With DFT (PBE), we obtain for face-centered cubic Ag a bulk modulus B of 93 GPa. Experimentally, it has a bulk modulus of 102 GPa (cubic, 298 K, adiabatic).
With PET-OMAD-S (machine-learned potential), we obtain for In2PAs in P3m1 a bulk modulus B of 59 GPa.
Calculations on In2 N4 Sc1 Y1 in No. 156 with DFT (PBEsol) yield a bulk modulus B of 118 GPa.
Calculations on Cu1 In1 Te2 in No. 166 with PET-MAD-S 1.6 (machine-learned potential) yield a bulk modulus B of 57 GPa. As measured, Cu1 In1 Te2 (I-42d) has a bulk modulus of 45 GPa (at room temperature).
Calculations on face-centered cubic Pd with DFT-LDA yield a bulk modulus B of 228 GPa. When Pd (Fm-3m) is measured, the bulk modulus is 181 GPa (fcc, 298 K).
With MACE-MPA-0 (machine-learned potential), we obtain for Ga3 Y1 in No. 221 a bulk modulus B of 63 GPa.
With SevenNet-l3i5 (machine-learned potential), we obtain for fcc Co a bulk modulus B of 99 GPa. When it is measured, the bulk modulus is 182 GPa (300 K).
With DFT (PBEsol), we obtain for NaTl-type LiGa a bulk modulus B of 48 GPa.
With PET-OMAD-S (machine-learned potential), we obtain for Li1 Se8 W6 in No. 148 a bulk modulus B of 55 GPa.
With SevenNet-l3i5 (machine-learned potential), we obtain for Au1 Cu3 Mg2 in No. 166 a bulk modulus B of 97 GPa.
Calculations on ordered InAs₀.₂₅Sb₀.₇₅ in No. 115 with PET-MAD-S 1.6 (machine-learned potential) yield a bulk modulus B of 46 GPa.
With SevenNet-0 (machine-learned potential), we obtain for wurtzite InAs in P63mc a bulk modulus B of 40 GPa. Experimentally, InAs (F-43m) has a bulk modulus of 58.4 GPa.